NaMnP (P4/nmm): calculated and measured properties

### Lattice constant a
| source | value | notes |
|---|---|---|
| GGA-PBE | 3.755 Å | calculated |
| measured | 4.07 Å | powder, 15 K, neutron diffraction |
| measured | 4.086 Å | neutron powder diffraction |

### Lattice constant c
| source | value | notes |
|---|---|---|
| GGA-PBE | 7.083 Å | calculated |
| measured | 6.858 Å | powder, 15 K, neutron diffraction |

### Density
| source | value | notes |
|---|---|---|
| r2SCAN+rVV10 | 3.27 g/cm³ | calculated |
| r²SCAN | 3.22 g/cm³ | calculated |
| GGA-PBE | 3.621 g/cm³ | calculated |
| HSE06 | 3.08 g/cm³ | calculated |
| measured | 3.13 g/cm³ | Cu2Sb type, measured density |